Computed values

Pb5SiC2 (space group P3m1), biaxially strained by -1.5% in the (0001) plane | PBEsol | DOS near E_F (about ±0.2 eV) 0.491 states/eV per atom | ΔE vs. the undeformed cell 4.673 meV per atom | ⟨σ_∥⟩ (tension positive) -2.142 GPa
AgCuAs2S2 (space group Pmn21), biaxially strained by +1% in the (001) plane | LDA | calculated band-gap energy 0.0 eV
1T-HfS2 (space group P-3m1), +1.5% biaxial strain in the (0001) plane | PBE+D3(BJ) | out-of-plane strain ε_⊥ for the (0001) orientation -0.619 %
Rb2Cr2O7 (space group C2/c) | PBE | calculated minimum vertical band gap 2.739 eV
CdPTe3 (space group C2/m), +3.6% biaxial strain in the (001) plane, other dimensions held | PBE+D3(BJ) | electron effective mass m* 0.13 m_0
Ba2BiNbO6 (space group P4/mmm) | vdW-DF-C09 | calculated band-gap energy 0.0 eV [measured: Ba2BiNbO6 (double perovskite, R-3): band gap = 2.8 eV (film, 300 K, UV-vis-NIR absorption)]
MnV2Cr3C8 (space group Pmm2) | PBE | volume 9 Å3/atom
ScBiSb2S6, ultrathin sheet | HSE06 | calculated band-gap energy 1.7 eV
LaYAl2O6 (space group R32), -0.8% biaxial strain in the (0001) plane | MACE-MPA-0 (machine-learned potential) | ΔE vs. the undeformed cell 1.967 meV per atom | ⟨σ_∥⟩ (tension positive) -3.656 GPa
Cd3ZnS2Se2 (space group R3m), biaxially strained by -1.5% in the (11-20) plane | PBEsol | lattice constant a 4.087 Å | lattice parameter c 40.26 Å | ρ_calc 5.263 g cm⁻³ | average nearest-neighbor distance 2.474 Å | shortest center-to-vertex distance in the Se coordination polyhedron 2.584 Å | maximum distance from Se to its first-shell neighbors 2.605 Å
MnFeCoNi (space group Pmm2) | MACE-MPA-0 (machine-learned potential) (remark: not the ground state) | formation energy per atom 0.0 eV/atom
Cu2ScAlO4 (space group P-3m1) | SevenNet-l3i5+D3(BJ) (machine-learned potential) | lowest zone-centre optic mode frequency (negative when imaginary) 56.55 1/cm
BeS2 (space group Cccm), (001) plane strained biaxially by +4.5%, remaining dimensions unchanged | PET-OMat-S (machine-learned potential) | ΔE vs. the undeformed cell 30.28 meV per atom | ⟨σ_∥⟩ (tension positive) 4.709 GPa
Sc2YN3 (space group I4/mmm) | r2SCAN (remark: doubtful: it includes the strain energy of another functional's geometry) | formation energy per atom -2.1 eV/atom
B2NP (space group R3m) | PET-OMat-S (machine-learned potential) | G_H 187.3 GPa | polycrystalline Young's modulus (Hill) 435.9 GPa | c11 431.6 GPa | c12 82.48 GPa | c13 85.77 GPa | c33 593.8 GPa
ScZnAlO4 (space group R3m), biaxially strained by -3.6% in the (0001) plane | PBE | calculated band-gap energy 3.2 eV
ordered SnS1.5Se0.5 (space group Ima2), biaxially strained by -1% in the (001) plane | SevenNet-0 (machine-learned potential) | volume 25 Å3/atom
Nb3AsP2 (space group Cm), 42% unlike-species pairs, Cm ordering | PBE | calculated band-gap energy 0.0 eV
Sn8SSe4Te3 (space group Pm), on the lattice of Ge8SSe4Te3 | LDA | calculated band-gap energy 0.0 eV
ZnS (space group P3m1), +2.4% uniaxial strain along [1-100] | r2SCAN | average lateral strain -0.679 %
Ni4Ge3Si3 (space group P-6m2) | PBE | DOS near E_F (about ±0.2 eV) 0.302 states/eV per atom
ZnMnTe2 (space group Pmmm), biaxially strained by +2.25% in the (010) plane | PBEsol | DOS near E_F (about ±0.4 eV) 0.302 states/eV per atom | highest spin moment of any atom 3.850 μ_B | ΔE vs. the undeformed cell 7.124 meV per atom | ⟨σ_∥⟩ (tension positive) 2.271 GPa
germanium selenide, ultrathin sheet, biaxially strained in plane by +3% | HSE06 | calculated band-gap energy 1.6 eV
PbCaTiSnO6 (space group F-43m) | SevenNet-0 (machine-learned potential) | formation energy per atom -2.2 eV/atom
EuSrSeTe (space group R3m) | SCAN (remark: doubtful: it includes the strain energy of another functional's geometry) | formation energy per atom -2.1 eV/atom
FeCo2Pd2 (space group I4/mmm) | MACE-MPA-0 (machine-learned potential) | bulk modulus 153 GPa
WRuO4 (space group Cmmm), biaxially strained by -0.75% in the (100) plane | PBE | volume 11 Å3/atom
zinc blende gallium nitride (space group F-43m) | PBEsol | bulk modulus 185 GPa [measured: GaN (wurtzite, P63mc): bulk modulus = 203 GPa]
Co2PtNiSi4 (space group Pm), external pressure of 6 GPa | PBEsol | lattice constant a 5.149 Å | lattice constant b 3.276 Å | lattice parameter c 5.748 Å | ρ_calc 8.289 g cm⁻³ | average nearest-neighbor distance 2.270 Å | shortest center-to-vertex distance in the Si coordination polyhedron 2.209 Å
MoWS2Se2 (space group P-6m2), biaxially strained by +0.75% in the (0001) plane | GW (G₀W₀@PBE) (remark: doubtful) | calculated band-gap energy 1.5 eV [measured: MoWS2Se2 (alloy, P63/mmc): optical gap = 1.74 eV (nanostructure, UV-Vis absorbance)]
bcc tungsten | r2SCAN | c44 151.8 GPa | Hill-averaged Poisson ratio 0.286 | polycrystalline longitudinal sound velocity 5.283 km s⁻¹ | speed of sound (shear waves, polycrystal) 2.892 km s⁻¹ | Debye temperature from elastic constants 381.3 K [measured: C44 = 160 GPa (bcc), Poisson's ratio = 0.28 (wire), longitudinal speed of sound = 5410 m/s (polycrystal, drawn), transverse speed of sound = 2.9 km/s, Debye temperature = 315 K (bcc, calorimetric)]
Pt2Co2GeSi3 (space group Pm) | MACE-MPA-0 (machine-learned potential) | G_H 80.37 GPa | polycrystalline Young's modulus (Hill) 210.5 GPa